DFT results

According to r²SCAN, rammelsbergite (NiAs2) has a C44 of 55.1 GPa, a C55 of 91.8 GPa and a C66 of 87.4 GPa. At the r2SCAN+rVV10 level, CoS6F2 in P-1 shows a m_h* at 9° from [1−11] of 2.1 m_e, a hole effective mass at 31° from the a* axis of 3.0 m_e and a m_h* at 15° from [011] of 6.3 m_e. At the r2SCAN+U+rVV10 level, thallium titanium tin chloride (TlTiSnCl6) in C2/c, no. 15 shows an E_f of -1.46 eV atom⁻¹. At the r²SCAN level, intermetallic CaAgSn3 in Cm, no. 8 shows a Re(ε) at 633 nm of 0.00 and an ε_2 at 633 nm of 22. At the r²SCAN level, intermetallic MgPd2In3 in Cmcm, no. 63 shows a Re(ε) at 633 nm of -12 and an ε_2 at 633 nm of 21. According to r²SCAN, palladium telluride (Pd3Te2) in Ibam, no. 72 has a volume-normalised absorption cross-section of a small spherical particle in water over 400–700 nm of 23 μm²/μm³ and a volume-normalised absorption cross-section of a small spherical particle in water over 700–1350 nm of 5.2 μm²/μm³. According to r²SCAN, intermetallic Y2RhPd in Pmc2_1, no. 26 has a Drude plasma frequency of 3.42 eV, a root-mean-square Fermi velocity of 4.03 ×10⁵ m/s, a λ × ρ_0 of 18.7 ×10⁻¹⁶ Ω m², a minimum plasma frequency of 3.15 eV, a Drude plasma energy (maximum over directions) of 3.69 eV and a ρλ product along the best axis of 16.2 ×10⁻¹⁶ Ω m². At the r2SCAN+rVV10 level, (S8)3(AsI3) in R3m shows an atomic volume of 27.1 Å³/atom. Measurements on it find a volume of 27.84 Å³/atom (diffraction). According to r²SCAN, intermetallic LaMg2Pd2Ga2 in R-3m, no. 166 has an avg. Bader vol. (La) of 23.4 Å³, an avg. Bader vol. (Mg) of 6.7 Å³, an avg. Bader vol. (Pd) of 30.0 Å³ and an avg. Bader vol. (Ga) of 22.2 Å³. At the r²SCAN level, manganese nickel germanide (Mn3Ni7Ge2) in I4/mmm, no. 139 shows an on-site magnetic moment m_Ge of -0.04 μB. At the r²SCAN level, TiSnAs in P4/nmm shows an unscreened Drude plasma energy of 5.38 eV, a lowest principal unscreened plasma frequency of 3.76 eV, a ħω of the lowest plasmon of 16.99 eV, a solar-weighted absorptance of an optically thick sample of 42 %, a daylight transmittance of a 10 nm film of 25 % and a bandwidth of hyperbolic dispersion of 0.00 eV. At the r²SCAN level, intermetallic Co2Pt7 in Fmmm, no. 69 shows a magnitude of m_s(Co) with SOC of 2.28 μB, a magnitude of m_s(Pt) with SOC of 0.24 μB and a total spin moment M_spin with spin–orbit coupling (SOC) of 5.99 μB per formula unit.